Calculated properties

| crystal | symmetry | case | functional | remark | result | observed |
|---|---|---|---|---|---|---|
| cubic rhenium trioxide | - | initial space group R-3c | DFT-PBEsol | - | density 7.413 g/cm³; mean distance to the nearest neighbour 1.872 Å; lattice constant a 3.744 Å; shortest distance from Re to another atom 1.872 Å | density 7.43 g/cm³, a = 3.75 Å (cubic ReO3 type, approximate value) |
| Pb3GeSn2 | Imm2 | - | DFT-PBEsol | - | density 7.207 g/cm³; mean distance to the nearest neighbour 2.814 Å; lattice constant a 4.595 Å; lattice constant b 4.659 Å; lattice constant c 20.05 Å; mean distance from the Pb site to its 4 nearest neighbours 2.897 Å | - |
| Al<sub>8</sub>MoCr | C2/m | - | DFT-PBEsol | - | density 4.093 g/cm³; mean distance to the nearest neighbour 2.643 Å; lattice constant a 9.249 Å; lattice constant b 3.514 Å; lattice constant c 9.089 Å; β of the conventional cell 92.24 ° | - |
| ε-iron monosilicide | - | under uniaxial strain of -2% in the [001] direction | DFT-PBE | - | density 6.395 g/cm³; mean distance to the nearest neighbour 2.272 Å; shortest distance from Si to its first shell of neighbours 2.272 Å; longest distance from Si to its first shell of neighbours 2.772 Å; mean transverse strain 0.543 % | unstrained FeSi (cubic, P213): density 6.1 g/cm³ (298 K) |
| MoP | P63/mmc | started as P63mc | DFT-PBEsol | - | density 7.456 g/cm³; mean distance to the nearest neighbour 2.441 Å; lattice constant a 3.194 Å; lattice constant c 6.398 Å; shortest distance from Mo to another atom 2.441 Å | MoP (P-6m2): density 7.34 g/cm³ |
| hcp Hf | P63/mmc | - | DFT-PBEsol | - | density 13.71 g/cm³; mean distance to the nearest neighbour 3.095 Å; lattice constant a 3.160 Å; lattice constant c 5.001 Å; mean distance from the Hf site to its 12 nearest neighbours 3.127 Å | density 13.31 g/cm³ (hexagonal, 298 K), a = 3.195, c = 5.051 Å (α, hcp) |
| Mn<sub>4</sub>LiNaS<sub>8</sub> | F-43m | +1% (110) biaxial strain | DFT-PBEsol | - | density 3.437 g/cm³; mean distance to the nearest neighbour 2.337 Å; shortest distance from Na to its first shell of neighbours 2.472 Å; longest distance from Na to its first shell of neighbours 2.485 Å; strain normal to the (110) plane -1.192 % | - |
| CSi<sub>7</sub> | R3m | - | DFT (r2SCAN) | - | density 2.448 g/cm³; mean distance to the nearest neighbour 2.184 Å; lattice constant a 3.672 Å; lattice constant c 36.35 Å; mean distance from the C site to its 4 nearest neighbours 2.123 Å | - |
| IrFeVGe | F-43m | - | DFT-PBE | not the ground state | density 11.58 g/cm³; mean distance to the nearest neighbour 2.587 Å; lattice constant a 5.974 Å; mean distance from the Ir site to its 8 nearest neighbours 2.587 Å | - |
| In<sub>3</sub>Ga<sub>4</sub>Sb<sub>7</sub> | R3m | - | DFT (r2SCAN) | - | density 5.536 g/cm³; mean distance to the nearest neighbour 2.703 Å; lattice constant a 4.468 Å; lattice constant c 76.79 Å; mean distance from the In site to its 4 nearest neighbours 2.796 Å | - |
| TiRuNiSi2 | I-4m2 | - | DFT-PBE | - | density 6.213 g/cm³; mean distance to the nearest neighbour 2.419 Å; lattice constant a 3.769 Å; lattice constant c 9.929 Å; mean distance from the Ti site to its 16 nearest neighbours 3.008 Å | - |
| La2GaAlS6 | P4/mmm | - | DFT-PBEsol | - | density 4.677 g/cm³; mean distance to the nearest neighbour 2.508 Å; lattice constant a 4.646 Å; lattice constant c 9.322 Å; mean distance from the S site to its 2 nearest neighbours 2.326 Å | - |
| Al4Sb3Bi | Pmm2 | - | DFT-PBEsol | - | density 4.726 g/cm³; mean distance to the nearest neighbour 2.680 Å; lattice constant a 4.392 Å; lattice constant b 8.787 Å; lattice constant c 6.211 Å; mean distance from the Al site to its 4 nearest neighbours 2.690 Å | - |
| InGaN2 | P-4m2 | - | DFT (LDA) | - | density 6.794 g/cm³; mean distance to the nearest neighbour 1.997 Å; lattice constant a 3.308 Å; lattice constant c 4.746 Å; mean distance from the N site to its 4 nearest neighbours 2.039 Å | - |
| Mo<sub>2</sub>TaS<sub>3</sub>Se<sub>3</sub> | P3m1 | - | PBE+D3(BJ) | - | density 6.954 g/cm³; mean distance to the nearest neighbour 2.465 Å; lattice constant a 3.270 Å; lattice constant c 18.20 Å; mean distance from the Ta site to its 6 nearest neighbours 2.511 Å | - |
| NbTaC<sub>2</sub> | P-6m2 | - | DFT-PBE | - | density 10.63 g/cm³; mean distance to the nearest neighbour 2.273 Å; lattice constant a 3.056 Å; lattice constant c 11.50 Å; mean distance from the C site to its 6 nearest neighbours 2.276 Å | - |
| GaCuAg | R3m | - | DFT-PBE | - | density 8.558 g/cm³; mean distance to the nearest neighbour 2.634 Å; lattice constant a 2.898 Å; lattice constant c 19.31 Å; mean distance from the Ga site to its 12 nearest neighbours 2.803 Å | - |
| beta-lithium phosphate | - | - | DFT-PBE | - | density 2.421 g/cm³; mean distance to the nearest neighbour 1.704 Å; lattice constant a 6.148 Å; lattice constant b 5.275 Å; lattice constant c 4.898 Å; mean distance from the P site to its 4 nearest neighbours 1.560 Å | density 2.46 g/cm³ (lithiophosphate, measured specific gravity), a = 6.115, b = 5.239, c = 4.855 Å (diffraction, on the paper's own axes) |
| PbSrCs<sub>2</sub>Cl<sub>6</sub> | P4/mmm | - | DFT-PBE | - | density 3.413 g/cm³; mean distance to the nearest neighbour 3.099 Å; lattice constant a 5.726 Å; lattice constant c 11.47 Å; mean distance from the Sr site to its 6 nearest neighbours 2.864 Å | - |
| lanthanum copper oxysulfide | P4/nmm | - | DFT-PBE | - | density 6.084 g/cm³; mean distance to the nearest neighbour 2.394 Å; lattice constant a 3.997 Å; lattice constant c 8.559 Å; mean distance from the Cu site to its 8 nearest neighbours 2.623 Å | density 6.14 g/cm³ (measured density), a = 3.996, c = 8.517 Å (powder, X-ray diffraction) |
| gamma′-Fe<sub>4</sub>C | - | - | DFT-PBE | - | density 7.353 g/cm³; mean distance to the nearest neighbour 2.036 Å; lattice constant a 3.760 Å; mean distance from the Fe site to its first shell of neighbours 2.399 Å | - |
| Sn<sub>4</sub>CoMn | I422 | - | DFT-PBE | not the ground state | density 8.372 g/cm³; mean distance to the nearest neighbour 2.772 Å; lattice constant a 6.564 Å; lattice constant c 5.420 Å; mean distance from the Co site to its 10 nearest neighbours 2.785 Å | - |
| Al<sub>2</sub>AsP | R3m | - | DFT-PBEsol | - | density 3.072 g/cm³; mean distance to the nearest neighbour 2.391 Å; lattice constant a 3.938 Å; lattice constant c 19.30 Å; mean distance from the P site to its 4 nearest neighbours 2.388 Å | - |
| Cd<sub>2</sub>SeS | P4/mmm | - | rev-vdW-DF2 | - | density 6.392 g/cm³; mean distance to the nearest neighbour 2.793 Å; lattice constant a 3.950 Å; lattice constant c 5.591 Å; mean distance from the Cd site to its 3 nearest neighbours 2.793 Å | - |
| PbGe | F-43m | - | DFT-PBEsol | - | density 7.359 g/cm³; mean distance to the nearest neighbour 2.737 Å; lattice constant a 6.321 Å; mean distance from the Pb site to its 4 nearest neighbours 2.737 Å | - |
| IrCo | C2/m | - | DFT-PBE | - | density 16.28 g/cm³; mean distance to the nearest neighbour 2.594 Å; lattice constant a 9.567 Å; lattice constant b 2.686 Å; lattice constant c 4.497 Å; β of the conventional cell 117.5 ° | - |
| Ga<sub>2</sub>ScN<sub>3</sub> | P3m1 | - | DFT (LDA) | - | density 5.246 g/cm³; mean distance to the nearest neighbour 1.959 Å; lattice constant a 3.240 Å; lattice constant c 15.76 Å; mean distance from the Sc site to its 4 nearest neighbours 2.030 Å | - |
| Re2W3S5Se5 | Cm | - | PBE+D3(BJ) | - | density 8.725 g/cm³; mean distance to the nearest neighbour 2.428 Å; lattice constant a 12.63 Å; lattice constant b 3.167 Å; lattice constant c 14.73 Å; β of the conventional cell 107.1 ° | - |
| nickel | Fm-3m | under uniaxial strain of -0.8% in the [001] direction | DFT-PBEsol | - | density 9.414 g/cm³; mean distance to the nearest neighbour 2.442 Å; shortest distance from Ni to its first shell of neighbours 2.442 Å; longest distance from Ni to its first shell of neighbours 2.455 Å; mean transverse strain 0.307 % | unstrained Ni (Fm-3m): density 8.9 g/cm³ (fibre) |
| PtWS2Te2 | P3m1 | - | rev-vdW-DF2 | - | density 8.765 g/cm³; mean distance to the nearest neighbour 2.579 Å; lattice constant a 3.501 Å; lattice constant c 12.46 Å; mean distance from the Pt site to its 12 nearest neighbours 3.096 Å | - |
| cubic barium zirconate | - | - | DFT (r2SCAN) | - | density 6.171 g/cm³; mean distance to the nearest neighbour 2.277 Å; lattice constant a 4.206 Å; mean distance from the Ba site to its 12 nearest neighbours 2.974 Å | density 6.24 g/cm³ (cubic perovskite), a = 4.193 Å (cubic perovskite) |
| SnMoTe<sub>4</sub> | P3m1 | - | rVV10 | - | density 6.671 g/cm³; mean distance from the Mo site to its 6 nearest neighbours 2.825 Å | - |